Computed values

Within BEEF-vdW, Ba2SrAu (P4/mmm) is found to have an energy of formation of -0.40 eV/atom.

Sn4O2F2IBr (Cmm2) was studied in DFT (PBEsol), where its mean electronic relative permittivity equals 6.967 and its long-wavelength refractive index (mean over directions) equals 2.639.

CuAgIn4Sn4 (Amm2) was studied in DFT-LDA (remark: doubtful: it includes the strain energy of another functional's geometry), where its energy of formation equals 0.06 eV/atom.

Within DFT (PBEsol), Te (#221) is found to have a lattice constant a of 3.152 Å, a density of 6.764 g/cm³, a mean distance to the nearest neighbour of 3.152 Å, a shortest distance from Te to its first shell of neighbours of 3.152 Å and a longest distance from Te to its first shell of neighbours of 3.152 Å. In the lab, Te (trigonal, P3121) shows a density of 6.2316 g/cm³ (300 K, X-ray density).

TaMoRuPt (#47) was studied in DFT (PBEsol), where its lattice constant a equals 3.889 Å, its lattice constant b equals 3.926 Å, its lattice constant c equals 3.955 Å, its density equals 15.76 g/cm³ and its mean distance to the nearest neighbour equals 2.763 Å.

Na3RbAg2Bi2 (#6) was studied in LC-ωPBE, where its calculated smallest direct gap equals 4.739 eV, its shear modulus (Hill average) equals 10.06 GPa, its Young's modulus (Hill average) equals 26.30 GPa, its Poisson's ratio (Hill average) equals 0.308, its longitudinal speed of sound in a polycrystal equals 2.591 km/s and its transverse speed of sound in a polycrystal equals 1.365 km/s.

Si4C3Ge (P-43m) (+1.5% biaxial strain in the (001) plane) was studied in MS-PBEl, where its volume equals 13.0 Å³/atom.

Within PET-OMat-S (machine-learned potential), NbAlCo4 (F-43m) is found to have a volume of 12.2 Å³/atom.

CaCo3B (#221) was studied in r2SCAN+rVV10, where its volume equals 12.9 Å³/atom.

Within DFT (PBEsol), Cu2NiZrO4 (#10) is found to have a hole mass (harmonic mean over directions) of 1.203 m_e, a shear modulus (Hill average) of 39.65 GPa, a Young's modulus (Hill average) of 108.8 GPa, a largest spin moment on one atom of 1.497 μB, a Poisson's ratio (Hill average) of 0.372 and a longitudinal speed of sound in a polycrystal of 5.734 km/s.

Sc2AsO2 (#139) was studied in r2SCAN meta-GGA, where its volume equals 15.2 Å³/atom.

MgCu2SiS4 (#121) was studied in HSE06 hybrid DFT, where its calculated band gap equals 2.98 eV. Measurements on MgCu2SiS4 (Pmn21) find an optical gap of 3.2 eV (at an unstated temperature, by diffuse reflectance).

Within N12, Be2Mg2Se3Te (#160) is found to have a volume of 22.6 Å³/atom.

Within DFT (PBEsol), Ca3Ga2O6 (#139) (at 9 GPa) is found to have a calculated band gap of 1.95 eV.

ZrNbN2 (P-6) (on the lattice of ZrWN2) was studied in r2SCAN meta-GGA, where its resistivity from phonons at 300 K (in the basal plane) equals 111.5 μΩ cm, its resistivity from phonons at 300 K (along c) equals 59.35 μΩ cm, its electron-phonon coupling constant λ equals 0.557 and its electrons' mean free path at 300 K equals 3.219 nm.

wurtzite BeTe was studied in PET-MAD-S 1.6 (machine-learned potential), where its volume equals 22.7 Å³/atom.